Simulation summary

MACE-MPA-0 (machine-learned potential) run on cubic BaO6Pb2Sr (Fm-3m) finished: volume = 16.1 Å³/atom
PET-MAD-S 1.6 (machine-learned potential) run on cubic Ag2InMg (Fm-3m), ε_[111] = -1.5%, uniaxial finished: volume = 18.6 Å³/atom
SevenNet-0+D3(BJ) (machine-learned potential) run on rhombohedral Ba2Nb2O12SrZr2 (R-3m) finished: volume = 14.7 Å³/atom
r²SCAN+D4 run on monoclinic CdSe2Te2Zn3 (Pm) finished: volume = 26.7 Å³/atom
PET-OMAD-S (machine-learned potential) run on In3GaP3As (Amm2) finished: volume = 24.7 Å³/atom
PBEsol run on In4Al2P3Sb2As (Cm) finished: volume = 26.7 Å³/atom
PBEsol run on monoclinic BaO6PbZr2 (Cm), (100)-plane biaxial strain: -0.75% finished: volume = 14.4 Å³/atom
PET-MAD-S 1.6 (machine-learned potential) run on orthorhombic Ge3HfO8 (Cmmm), (001)-plane biaxial strain: -2.4% finished: volume = 9.8 Å³/atom
PBE+D3(BJ) run on monoclinic PtS4Sn (P2/m) finished: volume = 20.0 Å³/atom
GFN1-xTB (tight binding) run on Al12As9SbP2 (Pm) finished: volume = 21.8 Å³/atom
SCAN run on hcp scandium (P6_3/mmc) finished: volume = 24.9 Å³/atom; vs experimental value: volume = 25.00 Å³/atom (diffraction)
GFN1-xTB (tight binding) run on orthorhombic AsIn6P5 (C222) finished: volume = 26.8 Å³/atom
PET-OMat-S (machine-learned potential) run on monoclinic BaO12P4Sr (P2/m) finished: volume = 11.7 Å³/atom
rev-vdW-DF2 run on tetragonal CdO2Pb (P4mm) finished: volume = 17.8 Å³/atom
MACE-MPA-0 (machine-learned potential) run on tetragonal Ga2GeTe4 (I-4m2), under an applied pressure of 3 GPa finished: volume = 26.3 Å³/atom
PET-OMat-S (machine-learned potential) run on orthorhombic Ca2CdMgPd (Imm2) finished: volume = 26.0 Å³/atom
r2SCAN run on orthorhombic GeSi (Pmma) finished: volume = 21.4 Å³/atom
PBE run on monoclinic Mo3N8W5 (C2/m), ε_[001] = -1.2%, uniaxial finished: volume = 10.1 Å³/atom
PBE run on K2Zn3P2Br2 (Ima2) finished: volume = 28.3 Å³/atom
rev-vdW-DF2 run on trigonal BiS3Sb (P3m1) finished: volume = 25.7 Å³/atom
optB88-vdW run on α-tin monoxide (P4/nmm) finished: volume = 19.2 Å³/atom; vs experimental value: volume = 17.46 Å³/atom (diffraction)
PBE run on orthorhombic AlTaO4 (aluminum tantalate) (Cmc2_1) finished: volume = 12.3 Å³/atom; vs experimental value: AlTaO4 (C2/m): volume = 11.73 Å³/atom (diffraction)
PBE run on Co2RuPtCu4 (P4mm) finished: volume = 12.5 Å³/atom
EAM (force field) run on hexagonal AgAu (P-6m2) finished: volume = 16.8 Å³/atom